In2Si2O7 (C2/m), uniaxial [010] strain of -1.6% by r2SCAN → static dielectric constant κ 8.7
MgS (R3m) by PBEsol → static dielectric constant κ 6.7 [experiment: MgS (rock salt, Fm-3m): static permittivity = 11]
KCuCl2 (I-42d), biaxial ε∥ = +1.5%, (001) plane by r2SCAN+D4 → static dielectric constant κ 9.1
Li7TaO6 (R3), uniaxial [0001] strain of -2.4% by r2SCAN → static dielectric constant κ 11.9
MgGa2SiN4 (I-42m) by PBEsol → static dielectric constant κ 9.6
10H-ZnS (P63mc), +1.5% biaxial strain in the (11-20) plane by PBEsol → static dielectric constant κ 9.2 [experiment: unstrained ZnS (F-43m): static permittivity = 8.9 (300 K, oscillator fit to infrared reflectivity)]
Al2Se5 (I4/m) by r2SCAN → static dielectric constant κ 22.9
CsLiTe (Pnma) by PBEsol → static dielectric constant κ 8.3
LiCu2VSeS3 (Cm) by PBEsol (remark: doubtful) → static dielectric constant κ 6.7
Ba2SrO3 (Cmcm) by r2SCAN → static dielectric constant κ 19.7
RbLi2VO4 (I-42m) by PBEsol → static dielectric constant κ 10.6
ordered In0.25Al0.75P0.5As0.5 (R3m), biaxial ε∥ = +1%, (0001) plane by r2SCAN → static dielectric constant κ 10.7